LiSnP (P63mc) was studied in r2SCAN meta-GGA, where its theoretical band gap equals 0.47 eV. Within HSE06 hybrid DFT, Si(OH)2F2 (P21/c) is found to have a theoretical band gap of 8.60 eV. Measurements on MnTe (P63/mmc) find an optical gap of 1.3 eV (NiAs type, approximate value). Within HSE06 hybrid DFT, alpha-manganese telluride is found to have a theoretical band gap of 1.32 eV. In the lab, SnO (P4/nmm) shows a band gap of 0.7 eV. Within HSE06 hybrid DFT, SnO (C2/c) is found to have a theoretical band gap of 1.08 eV. When Bi2Te3 (R-3m) is measured, the band gap is 0.13 eV (rhombohedral tetradymite, earlier experiments). rhombohedral bismuth telluride was studied in r2SCAN+D4, where its theoretical band gap equals 0.76 eV. Within r2SCAN+rVV10, BaN<sub>2</sub>Th (P6<sub>3</sub>/mmc, hexagonal) is found to have a theoretical band gap of 0.62 eV. Experimentally, In2Se3 (α) has a band gap of 1.2 eV. Within HSE06 hybrid DFT, In<sub>2</sub>Se<sub>3</sub> (indium(III) selenide) (P31m, trigonal) is found to have a theoretical band gap of 0.79 eV. AgLuTe<sub>2</sub> (P-42<sub>1</sub>m, tetragonal) was studied in HSE06 hybrid DFT, where its theoretical band gap equals 1.44 eV.